Calculated properties

Calculations on trigonal elemental selenium (P3121) (+3% uniaxial strain along [0001]) with r2SCAN+D3(BJ) yield a V/N of 26.8 Å³/atom. Experiment gives unstrained Se (P3121) a volume of 26.10 Å³/atom (diffraction). Calculations on In2 N7 Sc3 Y2 (R3m) (-3% biaxial strain in the (0001) plane) with PET-OMat-S (machine-learned potential) yield a V/N of 12.3 Å³/atom. With SG4, we obtain for ordered MgS0.2Te0.8 (I-4) a V/N of 30.7 Å³/atom. With r²SCAN, we obtain for Co3 Fe1 Ga6 Ru2 (C2/m) a V/N of 12.3 Å³/atom. Calculations on CuF3 (copper trifluoride) (R-3c) (+2.4% biaxial strain in the (10-10) plane) with r²SCAN yield a V/N of 12.3 Å³/atom. With Stillinger-Weber (force field), we obtain for ZnTe (zinc telluride) (P3m1) a V/N of 28.4 Å³/atom. Experimentally, ZnTe (F-43m) has a volume of 28.22 Å³/atom (diffraction). Calculations on tetragonal silver gallium disulfide with GGA-PBEsol yield a V/N of 20.9 Å³/atom. When it is measured, the volume is 21.15 Å³/atom (diffraction). Calculations on Hf4ZrS5Se5 (P3m1) with rVV10 yield a V/N of 24.3 Å³/atom. With PET-OMat-S (machine-learned potential), we obtain for Cd1 Li1 Pt1 Ta1 (F-43m) a V/N of 16.2 Å³/atom. With PET-MAD-S 1.6 (machine-learned potential), we obtain for Cs4 Pb3 Sb4 Sn1 (P3m1) a V/N of 42.8 Å³/atom. Calculations on Br3 Sr1 (P-1) with r²SCAN yield a V/N of 36.0 Å³/atom. With PET-OMAD-S (machine-learned potential), we obtain for Ge3 La1 Rh1 (I4mm) a V/N of 19.3 Å³/atom. Calculations on GaBi (gallium bismide) (P4/nmm) with GGA-PBEsol yield a V/N of 25.6 Å³/atom. With r2SCAN+D3(BJ), we obtain for Ga1 P1 Se4 (P-42c) (at 1 GPa) a V/N of 26.2 Å³/atom. Calculations on Ca1 P1 S1 Y1 (R3m) with PET-OMat-S (machine-learned potential) yield a V/N of 23.4 Å³/atom. With LDA, we obtain for Mg2ZrSO3 (Cm) a V/N of 14.6 Å³/atom. With LDA, we obtain for Al4 Sr1 Y1 (F-43m) (+1% biaxial strain in the (110) plane) a V/N of 20.9 Å³/atom. With rVV10, we obtain for Bi1 In2 Sb1 Te6 (Pm) (+1.5% biaxial strain in the (001) plane) a V/N of 34.3 Å³/atom. Calculations on In4GaAs5 (I-4) with rev-vdW-DF2 yield a V/N of 28.4 Å³/atom. With r²SCAN, we obtain for Al3BP4 (P63mc) a V/N of 18.1 Å³/atom. With r2SCAN+SOC, we obtain for LaHf2Hg3In6 (C2/m) a V/N of 23.0 Å³/atom. With LDA, we obtain for KCN (potassium cyanide) (Pnma) a V/N of 35.2 Å³/atom. With r²SCAN, we obtain for Ba2 Bi1 La1 O6 (R-3) a V/N of 17.1 Å³/atom. Calculations on Ta4 W3 (P6/mmm) with r²SCAN yield a V/N of 17.7 Å³/atom.